Calculated properties

LaGd2In (P4/mmm, No. 123) | PBEsol (remark: not the ground state) | density of states within about 0.2 eV of the Fermi energy: 0.956 states/eV per atom | mean magnitude of the group velocity on the Fermi surface: 2.675 10⁵ m/s | spin polarisation of the electronic states near the Fermi level: -19.29 % | largest local spin magnetic moment μ_spin: 7.115 μ_B
Mn3Si (Pm-3n, No. 223) | WC | density of states within about 0.2 eV of the Fermi energy: 1.427 states/eV per atom | spin polarisation of the electronic states near the Fermi level: 32.19 % | largest local spin magnetic moment μ_spin: 0.471 μ_B [observed: Mn3Si (Fm-3m): ordered moment = 0.19 μB (single crystal, for Mn, single-crystal neutron diffraction)]
AuPd2Al4 (Cmmm) | rev-vdW-DF2 | density of states within about 0.2 eV of the Fermi energy: 0.288 states/eV per atom
Zr2CO (R-3m, No. 166), under 6 GPa pressure | r²SCAN+rVV10 | density of states within about 0.2 eV of the Fermi energy: 0.276 states/eV per atom | mean magnitude of the group velocity on the Fermi surface: 6.924 10⁵ m/s | direction-averaged Drude plasma frequency: 6.134 eV | ħω_p,ab: 6.993 eV | intraband plasma frequency ω_p (E ∥ c): 3.884 eV | orientationally averaged ρλ figure of merit: 11.49 10⁻¹⁶ Ω m²
LaRuZn (P-6m2, No. 187) | LDA | density of states within about 0.2 eV of the Fermi energy: 0.629 states/eV per atom
MgLu2N (P63/mmc) | HSEsol (remark: doubtful: the k-mesh, or the interpolation on it, may be too coarse) | density of states within about 0.2 eV of the Fermi energy: 0.714 states/eV per atom
Hf2Nb2N3 (Imm2) | r²SCAN | density of states within about 0.2 eV of the Fermi energy: 0.388 states/eV per atom
CoCu2In (P4/mmm, No. 123) | PBEsol (remark: doubtful: the average over energy may be far from the value at the Fermi level itself, and can even change the other way) | density of states within about 0.2 eV of the Fermi energy: 0.441 states/eV per atom
K3ZnF6 (P-1, No. 2), (001) in-plane biaxial strain of -3% | HSE06 (remark: doubtful: a missing or small moment may come from starting with too little spin, or none) | density of states within about 0.2 eV of the Fermi energy: 0.535 states/eV per atom
Ba2NaIn (Fm-3m, No. 225) | SCAN+rVV10 | density of states within about 0.2 eV of the Fermi energy: 0.970 states/eV per atom | mean magnitude of the group velocity on the Fermi surface: 2.605 10⁵ m/s
PbGe7 (I-42m, No. 121) | PBEsol | density of states within about 0.2 eV of the Fermi energy: 0.056 states/eV per atom | isotropic shear modulus μ (Hill approximation): 37.12 GPa | Hill-averaged Young's modulus: 91.96 GPa | elastic tensor component C11: 95.00 GPa | elastic tensor component C12: 40.40 GPa | elastic tensor component C13: 40.64 GPa
CaCu2Au3 (P6/mmm) | HSE06 | density of states within about 0.2 eV of the Fermi energy: 0.353 states/eV per atom
Ba2AgCu (P4/mmm, No. 123) | LDA | density of states within about 0.2 eV of the Fermi energy: 0.925 states/eV per atom
MnPdNi2 (P4/mmm) | r²SCAN | density of states within about 0.2 eV of the Fermi energy: 0.524 states/eV per atom | mean magnitude of the group velocity on the Fermi surface: 4.769 10⁵ m/s | spin polarisation of the electronic states near the Fermi level: -40.56 % | largest local spin magnetic moment μ_spin: 3.869 μ_B
Ni3PdIn4 (Im-3m, No. 229) | LDA (remark: doubtful) | density of states within about 0.2 eV of the Fermi energy: 0.387 states/eV per atom
ZrNb2WP4 (Pmm2), on the lattice of TaNb2WP4 | PBEsol | density of states within about 0.2 eV of the Fermi energy: 0.338 states/eV per atom
TiAuZnSi (Pmmm, No. 47) | r²SCAN | density of states within about 0.2 eV of the Fermi energy: 0.374 states/eV per atom | mean magnitude of the group velocity on the Fermi surface: 5.366 10⁵ m/s
YIr2B2C (I4/mmm, No. 139) | HSE06 | density of states within about 0.2 eV of the Fermi energy: 0.266 states/eV per atom
Mo2GaC (R-3m, No. 166), same cell size and shape as Cr2GaC | r²SCAN | density of states within about 0.2 eV of the Fermi energy: 0.849 states/eV per atom | mean magnitude of the group velocity on the Fermi surface: 3.789 10⁵ m/s
SbGa3N3As (P3m1, No. 156) | SCAN+rVV10 | density of states within about 0.2 eV of the Fermi energy: 0.213 states/eV per atom
TaAu (Pmmn, No. 59) | PBEsol | density of states within about 0.2 eV of the Fermi energy: 0.477 states/eV per atom | mean magnitude of the group velocity on the Fermi surface: 4.296 10⁵ m/s | isotropic shear modulus μ (Hill approximation): 79.69 GPa | Hill-averaged Young's modulus: 213.0 GPa | direction-averaged Drude plasma frequency: 4.195 eV | orientationally averaged ρλ figure of merit: 14.68 10⁻¹⁶ Ω m²
Sc4Ru (I4/m) | LDA | density of states within about 0.2 eV of the Fermi energy: 1.148 states/eV per atom
PtLi2In (P4/mmm, No. 123), same cell size and shape as PtAu2In | r²SCAN | density of states within about 0.2 eV of the Fermi energy: 0.326 states/eV per atom | mean magnitude of the group velocity on the Fermi surface: 8.593 10⁵ m/s | direction-averaged Drude plasma frequency: 6.617 eV | ħω_p,ab: 7.035 eV | intraband plasma frequency ω_p (E ∥ c): 5.688 eV | orientationally averaged ρλ figure of merit: 11.51 10⁻¹⁶ Ω m²
CrMn2Pd (Fm-3m, No. 225) | PBEsol+SOC | density of states within about 0.2 eV of the Fermi energy: 2.646 states/eV per atom | largest local spin magnetic moment μ_spin: 3.468 μ_B | magnitude of the largest atomic orbital magnetic moment: 0.031 μ_B
HgSnGaF6 (P3, No. 143) | LDA | density of states within about 0.2 eV of the Fermi energy: 0.356 states/eV per atom
Lu3InS (Pm-3m, No. 221), same cell size and shape as Sc3InS | PBEsol | density of states within about 0.2 eV of the Fermi energy: 0.363 states/eV per atom | direction-averaged Drude plasma frequency: 3.671 eV | orientationally averaged ρλ figure of merit: 20.53 10⁻¹⁶ Ω m²
Rh2Cu3 (I4/mmm, No. 139) | PBEsol | density of states within about 0.2 eV of the Fermi energy: 1.269 states/eV per atom | spin polarisation of the electronic states near the Fermi level: -12.65 % | isotropic shear modulus μ (Hill approximation): 64.64 GPa | Hill-averaged Young's modulus: 175.7 GPa | elastic tensor component C11: 285.8 GPa | elastic tensor component C12: 163.5 GPa
Ni2Co3Pd (P-6m2), -1.5% biaxial strain in the (11-20) plane, other dimensions held | HISS (remark: doubtful: the cell isn't fully relaxed) | density of states within about 0.2 eV of the Fermi energy: 0.304 states/eV per atom | spin polarisation of the electronic states near the Fermi level: -20.76 % | largest local spin magnetic moment μ_spin: 2.058 μ_B | strain energy E_s: -101.5 meV atom⁻¹ | half-trace of the in-plane stress tensor (compression negative): -0.782 GPa
TiWSi2 (Pmn21, No. 31) | r²SCAN (remark: doubtful: the average over energy may be far from the value at the Fermi level itself, and can even change the other way) | density of states within about 0.2 eV of the Fermi energy: 0.413 states/eV per atom
CoNi2Ga (P4/mmm, No. 123), under uniaxial strain of -3% in the [001] direction, other dimensions fixed | r²SCAN+rVV10 | density of states within about 0.2 eV of the Fermi energy: 0.575 states/eV per atom | mean magnitude of the group velocity on the Fermi surface: 2.935 10⁵ m/s | spin polarisation of the electronic states near the Fermi level: -64.41 % | largest local spin magnetic moment μ_spin: 1.763 μ_B | strain energy E_s: 9.047 meV atom⁻¹ | uniaxial stress (+ tensile, − compressive): -8.825 GPa
MgScTi (P3m1, No. 156), same cell size and shape as MgScZr | r²SCAN | density of states within about 0.2 eV of the Fermi energy: 1.062 states/eV per atom | mean magnitude of the group velocity on the Fermi surface: 1.599 10⁵ m/s | direction-averaged Drude plasma frequency: 2.054 eV | ħω_p,ab: 2.387 eV | intraband plasma frequency ω_p (E ∥ c): 1.123 eV | orientationally averaged ρλ figure of merit: 23.71 10⁻¹⁶ Ω m²
ScCuGe (P-62m, No. 189) | PBEsol | density of states within about 0.2 eV of the Fermi energy: 0.172 states/eV per atom